Task: estimate the DFT-PBEsol result for TiMn2Ga (space group P4/mmm) (remark: doubtful; without LO-TO splitting).
Answer: maximum zone-center phonon frequency (no LO-TO splitting) 297 cm⁻¹

Q: What does DFT-PBEsol give for Ba2AuO2Br (space group R-3m) (remark: without LO-TO splitting)?
A: The maximum zone-center phonon frequency (no LO-TO splitting) is 584 cm⁻¹.

Q: What does r²SCAN+D3(BJ) give for monoclinic C6H8N2 (space group P2_1/c) (at p = 6 GPa) (remark: without LO-TO splitting)?
A: The maximum zone-center phonon frequency (no LO-TO splitting) is 3196 cm⁻¹.

Task: estimate the MACE-MPA-0+D3(BJ) (machine-learned potential) result for La3Y2ScO9 (space group P3m1) (remark: without LO-TO splitting).
Answer: maximum zone-center phonon frequency (no LO-TO splitting) 584 cm⁻¹

Task: estimate the PET-OMat-S (machine-learned potential) result for rhombohedral V4W (space group R-3m) (remark: without LO-TO splitting).
Answer: maximum zone-center phonon frequency (no LO-TO splitting) 242 cm⁻¹

Task: estimate the PET-OMat-S (machine-learned potential) result for trigonal Ti5Ir3Ga2 (space group P3m1) (remark: without LO-TO splitting).
Answer: maximum zone-center phonon frequency (no LO-TO splitting) 283 cm⁻¹

Task: estimate the DFT-r2SCAN result for rhombohedral ordered Hg0.5Cd0.5S0.5Te0.5 (space group R3m) (+2% (0001) biaxial strain) (remark: without LO-TO splitting).
Answer: maximum zone-center phonon frequency (no LO-TO splitting) 254 cm⁻¹

Task: estimate the CHGNet 0.3.0 (machine-learned potential) result for monoclinic WTi2VO8 (space group P2/m) (remark: without LO-TO splitting).
Answer: maximum zone-center phonon frequency (no LO-TO splitting) 663 cm⁻¹

Q: What does MACE-MPA-0 (machine-learned potential) give for trigonal Al6N2P3As (space group P3m1) (remark: without LO-TO splitting)?
A: The maximum zone-center phonon frequency (no LO-TO splitting) is 681 cm⁻¹.

Task: estimate the DFT (LDA) result for HgMgSeTe (space group R3m) (remark: without LO-TO splitting).
Answer: maximum zone-center phonon frequency (no LO-TO splitting) 294 cm⁻¹

Q: What does rev-vdW-DF2 give for monoclinic YSeF (yttrium fluoroselenide) (space group C2/m) (remark: without LO-TO splitting)?
A: The maximum zone-center phonon frequency (no LO-TO splitting) is 346 cm⁻¹.

Task: estimate the MACE-MPA-0 (machine-learned potential) result for CoCuAl (space group Imma) (remark: without LO-TO splitting).
Answer: maximum zone-center phonon frequency (no LO-TO splitting) 390 cm⁻¹

Task: estimate the MACE-MPA-0 (machine-learned potential) result for tetragonal ordered In0.4Ga0.2Al0.4P (space group I-4m2) (remark: without LO-TO splitting).
Answer: maximum zone-center phonon frequency (no LO-TO splitting) 415 cm⁻¹

Q: What does MACE-MPA-0 (machine-learned potential) give for tetragonal CaSiN2 (calcium silicon nitride) (space group I-42d) (remark: without LO-TO splitting)?
A: The maximum zone-center phonon frequency (no LO-TO splitting) is 847 cm⁻¹.

Q: What does PET-OMat-S (machine-learned potential) give for orthorhombic Cr6FePt5 (space group Immm) (remark: without LO-TO splitting)?
A: The maximum zone-center phonon frequency (no LO-TO splitting) is 292 cm⁻¹.

Task: estimate the DFT-PBEsol result for trigonal BeCd5Te6 (space group P3m1) (remark: without LO-TO splitting).
Answer: maximum zone-center phonon frequency (no LO-TO splitting) 453 cm⁻¹

Task: estimate the DFT-PBEsol result for tetragonal ordered Mg0.25Cd0.5Zn0.25Se (space group P-42m) (remark: without LO-TO splitting).
Answer: maximum zone-center phonon frequency (no LO-TO splitting) 284 cm⁻¹

Task: estimate the SOGGA result for tetragonal Co2WSi3 (space group P-4m2) (remark: without LO-TO splitting).
Answer: maximum zone-center phonon frequency (no LO-TO splitting) 415 cm⁻¹

Q: What does MACE-MPA-0 (machine-learned potential) give for trigonal CaLaPd2Pb2 (space group P-3m1) (remark: without LO-TO splitting)?
A: The maximum zone-center phonon frequency (no LO-TO splitting) is 160 cm⁻¹.

Q: What does PET-OMat-S (machine-learned potential) give for V5AlC2 (space group Immm) (remark: without LO-TO splitting)?
A: The maximum zone-center phonon frequency (no LO-TO splitting) is 624 cm⁻¹.

Task: estimate the r²SCAN+D3(BJ) result for triclinic C6H10N22O4 (space group P-1) (at p = 1.5 GPa) (remark: without LO-TO splitting).
Answer: maximum zone-center phonon frequency (no LO-TO splitting) 3582 cm⁻¹
In the lab, C6H10N22O4 (P-1) at ambient pressure shows a highest zone-centre phonon of 3417 cm⁻¹ (infrared).

Task: estimate the DFT-PBEsol result for trigonal Sr2BO3Br (space group P321) (remark: without LO-TO splitting).
Answer: maximum zone-center phonon frequency (no LO-TO splitting) 1227 cm⁻¹

Q: What does rVV10 give for tetragonal AgSnBi (space group I4mm) (remark: without LO-TO splitting)?
A: The maximum zone-center phonon frequency (no LO-TO splitting) is 97 cm⁻¹.

Task: estimate the PET-OMat-S (machine-learned potential) result for trigonal V2IrNi2Si4 (space group P3m1) (remark: without LO-TO splitting).
Answer: maximum zone-center phonon frequency (no LO-TO splitting) 349 cm⁻¹